DFT results

1. Ba4Ir4Ga2SiGe (space group I4mm): PET-OMat-S (machine-learned potential) elastic constant C44 30.02 GPa, Poisson's ratio (Hill average) 0.223, longitudinal speed of sound in a polycrystal 3.449 km/s, transverse speed of sound in a polycrystal 2.060 km/s, elastic Debye temperature 224.5 K
2. MgCdCu3Sn (space group P63mc, #186), same cell size and shape as MgCdCu3Ga: PET-OMAD-S (machine-learned potential) elastic constant C44 30.40 GPa, Poisson's ratio (Hill average) 0.375, longitudinal speed of sound in a polycrystal 4.913 km/s, transverse speed of sound in a polycrystal 2.197 km/s, elastic Debye temperature 303.4 K
3. GeSc2Se2Te2 (space group R-3m, #166): SevenNet-l3i5 (machine-learned potential) elastic constant C44 3.09 GPa, Poisson's ratio (Hill average) 0.280, longitudinal speed of sound in a polycrystal 2.229 km/s, transverse speed of sound in a polycrystal 1.232 km/s, elastic Debye temperature 131.9 K
4. K2SrMnV2O8 (space group P-3m1, #164): PET-OMat-S (machine-learned potential) elastic constant C44 21.53 GPa, Poisson's ratio (Hill average) 0.306, longitudinal speed of sound in a polycrystal 5.263 km/s, transverse speed of sound in a polycrystal 2.783 km/s, elastic Debye temperature 375.3 K
5. L12 trinickel silicide: rev-vdW-DF2 elastic constant C44 133.5 GPa, Poisson's ratio (Hill average) 0.291, longitudinal speed of sound in a polycrystal 6.748 km/s, transverse speed of sound in a polycrystal 3.666 km/s, elastic Debye temperature 554.2 K
6. V3AlN2 (space group P63/mmc, #194): SevenNet-l3i5 (machine-learned potential) elastic constant C44 58.13 GPa, Poisson's ratio (Hill average) 0.386, longitudinal speed of sound in a polycrystal 6.806 km/s, transverse speed of sound in a polycrystal 2.931 km/s, elastic Debye temperature 443.6 K
7. rock-salt indium phosphide (space group Fm-3m, #225): LDA elastic constant C44 30.77 GPa, Poisson's ratio (Hill average) 0.292, longitudinal speed of sound in a polycrystal 4.937 km/s, transverse speed of sound in a polycrystal 2.676 km/s, elastic Debye temperature 327.5 K [experiment: InP (F-43m): Poisson's ratio = 0.36, longitudinal speed of sound = 5.13 km/s, transverse speed of sound = 3.08 km/s; InP (zincblende, F-43m): Debye temperature = 321 K (300 K)]
8. polonium (space group R-3m, #166): PET-MAD-S 1.6 (machine-learned potential) elastic constant C44 21.57 GPa, Poisson's ratio (Hill average) 0.420, longitudinal speed of sound in a polycrystal 2.392 km/s, transverse speed of sound in a polycrystal 0.888 km/s, elastic Debye temperature 90.22 K
9. Sc2MnFeIr2Al2 (space group P-4m2, #115): PBEsol elastic constant C44 103.3 GPa, Poisson's ratio (Hill average) 0.273, longitudinal speed of sound in a polycrystal 5.404 km/s, transverse speed of sound in a polycrystal 3.021 km/s, elastic Debye temperature 411.9 K
10. Fe2PtMn3Ni2 (space group R3m): PET-OMat-S (machine-learned potential) elastic constant C44 61.71 GPa, Poisson's ratio (Hill average) 0.254, longitudinal speed of sound in a polycrystal 4.706 km/s, transverse speed of sound in a polycrystal 2.701 km/s, elastic Debye temperature 390.8 K
11. MgZrRhIn (space group F-43m): optB86b-vdW elastic constant C44 81.98 GPa, Poisson's ratio (Hill average) 0.335, longitudinal speed of sound in a polycrystal 4.851 km/s, transverse speed of sound in a polycrystal 2.417 km/s, elastic Debye temperature 308.6 K
12. Sr3NiO4 (space group R-3c, #167): MACE-MPA-0 (machine-learned potential) elastic constant C44 43.53 GPa, Poisson's ratio (Hill average) 0.281, longitudinal speed of sound in a polycrystal 5.333 km/s, transverse speed of sound in a polycrystal 2.945 km/s, elastic Debye temperature 387.5 K
13. Ti4MnPd3 (space group P4/mmm, #123): MACE-MPA-0 (machine-learned potential) elastic constant C44 56.68 GPa, Poisson's ratio (Hill average) 0.363, longitudinal speed of sound in a polycrystal 5.221 km/s, transverse speed of sound in a polycrystal 2.419 km/s, elastic Debye temperature 328.6 K
14. Ta4Ru3 (space group P6/mmm, #191): MACE-MPA-0 (machine-learned potential) elastic constant C44 28.78 GPa, Poisson's ratio (Hill average) 0.401, longitudinal speed of sound in a polycrystal 4.504 km/s, transverse speed of sound in a polycrystal 1.830 km/s, elastic Debye temperature 242.7 K
15. AuIn3P2Te2 (space group P-4m2, #115): SevenNet-l3i5 (machine-learned potential) elastic constant C44 12.69 GPa, Poisson's ratio (Hill average) 0.354, longitudinal speed of sound in a polycrystal 3.348 km/s, transverse speed of sound in a polycrystal 1.592 km/s, elastic Debye temperature 170.9 K
16. La2PbSnO6 (space group R3): SevenNet-0 (machine-learned potential) elastic constant C44 34.00 GPa, Poisson's ratio (Hill average) 0.337, longitudinal speed of sound in a polycrystal 4.271 km/s, transverse speed of sound in a polycrystal 2.117 km/s, elastic Debye temperature 275.5 K
17. Au4Zn4Ge (space group I4/mmm, #139): MACE-MPA-0 (machine-learned potential) elastic constant C44 2.18 GPa, Poisson's ratio (Hill average) 0.481
18. Cs2SiH6 (space group Fm-3m, #225): LDA elastic constant C44 11.16 GPa, Poisson's ratio (Hill average) 0.309, longitudinal speed of sound in a polycrystal 3.213 km/s, transverse speed of sound in a polycrystal 1.690 km/s, elastic Debye temperature 226.6 K
19. Ce2AgAuSi2 (space group P3m1, #156): MACE-MPA-0 (machine-learned potential) elastic constant C44 39.81 GPa, Poisson's ratio (Hill average) 0.268, longitudinal speed of sound in a polycrystal 3.868 km/s, transverse speed of sound in a polycrystal 2.179 km/s, elastic Debye temperature 256.9 K
20. Hg2Cd5S4Se3 (space group R3m): Stillinger-Weber (force field) elastic constant C44 28.63 GPa, Poisson's ratio (Hill average) 0.271, longitudinal speed of sound in a polycrystal 4.092 km/s, transverse speed of sound in a polycrystal 2.293 km/s, elastic Debye temperature 256.1 K
21. Pd5Ag4 (space group I4/mmm, #139): EAM (force field) elastic constant C44 59.17 GPa, Poisson's ratio (Hill average) 0.377, longitudinal speed of sound in a polycrystal 4.176 km/s, transverse speed of sound in a polycrystal 1.856 km/s, elastic Debye temperature 249.4 K
22. Y2ScInN (space group P4/mmm, #123): PET-OMat-S (machine-learned potential) elastic constant C44 76.20 GPa, Poisson's ratio (Hill average) 0.200, longitudinal speed of sound in a polycrystal 5.694 km/s, transverse speed of sound in a polycrystal 3.487 km/s, elastic Debye temperature 415.9 K
23. CdSnO3 (space group R-3), on the lattice of MgSnO3: PET-MAD-S 1.6 (machine-learned potential) elastic constant C44 46.99 GPa, Poisson's ratio (Hill average) 0.400, longitudinal speed of sound in a polycrystal 6.260 km/s, transverse speed of sound in a polycrystal 2.552 km/s, elastic Debye temperature 383.3 K [experiment: unstrained CdSnO3 (perovskite structure, Pnma): longitudinal speed of sound = 6.33 km/s (polycrystal), transverse speed of sound = 3.38 km/s (polycrystal)]
24. Cu5Al4 (space group I4/mmm): EAM (force field) elastic constant C44 105.7 GPa, Poisson's ratio (Hill average) 0.329, longitudinal speed of sound in a polycrystal 6.405 km/s, transverse speed of sound in a polycrystal 3.232 km/s, elastic Debye temperature 463.2 K
25. RbYBiH (space group R3m, #160), same cell size and shape as RbInBiH: PET-OMAD-S (machine-learned potential) elastic constant C44 12.22 GPa, Poisson's ratio (Hill average) 0.413, longitudinal speed of sound in a polycrystal 2.405 km/s, transverse speed of sound in a polycrystal 0.927 km/s, elastic Debye temperature 99.34 K
26. Ti2Mn4Al3 (space group P-3m1, #164): PET-OMat-S (machine-learned potential) elastic constant C44 65.56 GPa, Poisson's ratio (Hill average) 0.281, longitudinal speed of sound in a polycrystal 6.639 km/s, transverse speed of sound in a polycrystal 3.662 km/s, elastic Debye temperature 515.4 K
27. Ca2CoPt3 (space group R-3m, #166): MACE-MPA-0 (machine-learned potential) (remark: not the ground state) elastic constant C44 40.72 GPa, Poisson's ratio (Hill average) 0.302, longitudinal speed of sound in a polycrystal 3.979 km/s, transverse speed of sound in a polycrystal 2.120 km/s, elastic Debye temperature 267.9 K
28. SnGe5N8 (space group F-43m, #216): PBEsol elastic constant C44 193.6 GPa, Poisson's ratio (Hill average) 0.241, Vickers hardness (empirical estimate) 20.74 GPa, longitudinal speed of sound in a polycrystal 7.753 km/s, transverse speed of sound in a polycrystal 4.529 km/s, elastic Debye temperature 682.4 K
29. Cd3Zn2Te5 (space group I-4m2): PET-OMAD-S (machine-learned potential) elastic constant C44 23.70 GPa, Poisson's ratio (Hill average) 0.321, longitudinal speed of sound in a polycrystal 3.357 km/s, transverse speed of sound in a polycrystal 1.723 km/s, elastic Debye temperature 181.6 K
30. Cu5Al3 (space group P3m1, #156): EAM (force field) elastic constant C44 20.37 GPa, Poisson's ratio (Hill average) 0.384, longitudinal speed of sound in a polycrystal 4.219 km/s, transverse speed of sound in a polycrystal 1.831 km/s, elastic Debye temperature 256.9 K
31. ScTiIr2 (space group P4/mmm): PET-OMat-S (machine-learned potential) elastic constant C44 71.35 GPa, Poisson's ratio (Hill average) 0.313, longitudinal speed of sound in a polycrystal 4.758 km/s, transverse speed of sound in a polycrystal 2.481 km/s, elastic Debye temperature 327.3 K
32. rock-salt TaC (space group Fm-3m): AM05 elastic constant C44 189.2 GPa, Poisson's ratio (Hill average) 0.224, longitudinal speed of sound in a polycrystal 6.740 km/s, transverse speed of sound in a polycrystal 4.021 km/s, elastic Debye temperature 597.3 K [experiment: C44 = 153 GPa (B1, single crystal, ultrasonics), Poisson's ratio = 0.24 (experiment of Brown et al. 1966), Debye temperature = 489 K (calorimetric, computed per mole of metal atoms only, low-temperature specific heat)]